crystal  space group  case  functional  remark  result  lab value
HfZrO4 (hafnium zirconate)  Cmmm  -  PET-MAD-S 1.6 (machine-learned potential)  -  atomic volume 13 Å³/atom  -
InSb (indium monoantimonide)  -  -  HSE  -  calculated electronic band gap 0.3 eV  band gap 0.18 eV (sphalerite, at Γ)
HgSe (mercury(II) selenide)  P3_221  -  SevenNet-l3i5 (machine-learned potential)  -  atomic volume 29 Å³/atom  HgSe (F-43m): volume 28.15 Å³/atom (diffraction)
hexagonal CsVCl3  P63/mmc  -  GGA-PBEsol  not the ground state  largest on-site spin moment 2.009 μ_B  ordered moment 1.9 μB (CsNiCl3 type, single crystal, for V, extrapolated to 0 K)
BiSbAs2  R3m  [1-100] axis strained uniaxially by +1%  HSE06+D3(BJ)  -  DOS within ~0.2 eV of EF 0.126 states/eV per atom; strain-induced change in total energy 0.654 meV per atom; uniaxial stress σ (positive in tension) 0.794 GPa  -
AlInN2  P3m1  [1-100] axis strained uniaxially by +1.6%  HSE  -  calculated electronic band gap 2.0 eV  Al0.5In0.5N (alloy, wurtzite, P63mc): optical gap 2.56 eV (film, sputtered on sapphire, degenerate n-type 10^20-10^21 cm-3, Burstein-Moss shifted)
rock-salt baria  Fm-3m  shear strain of +4.5% between the [001] and [110] directions  r²SCAN  -  calculated electronic band gap 2.4 eV  unstrained BaO (Fm-3m): band gap 4.2 eV (single crystal)
In4BPAs4  Imm2  -  HSE  doubtful  calculated electronic band gap 0.2 eV  -